Simulation summary

Task: estimate the PET-OMat-S (machine-learned potential) result for TaGaAs (#129).
Answer: energy of formation -0.31 eV/atom

Task: estimate the r2SCAN result for HfTaNbSi₆ (#3).
Answer: energy of formation -0.49 eV/atom

Task: estimate the PBEsol result for MgAl2S4 (P-42m).
Answer: energy of formation -1.18 eV/atom

Q: What does SevenNet-l3i5 (machine-learned potential) give for TiOs₂Sn (#225)?
A: The energy of formation is -0.26 eV/atom.

Q: What does MACE-MPA-0 (machine-learned potential) give for Ag2Cu2InSn (I4mm)?
A: The energy of formation is 0.05 eV/atom.

Task: estimate the PET-MAD-S 1.6 (machine-learned potential) result for HfPd (#63).
Answer: energy of formation -0.70 eV/atom
Experimentally, it has a formation enthalpy of -134.8 kJ/mol (high-temperature mixing calorimetry at 1400 K).

Task: estimate the PET-MAD-S 1.6 (machine-learned potential) result for RbSnInCl₆ (#149).
Answer: energy of formation -1.52 eV/atom

Task: estimate the OFR2 result for TiZr₂V (#216) (remark: doubtful).
Answer: energy of formation 0.15 eV/atom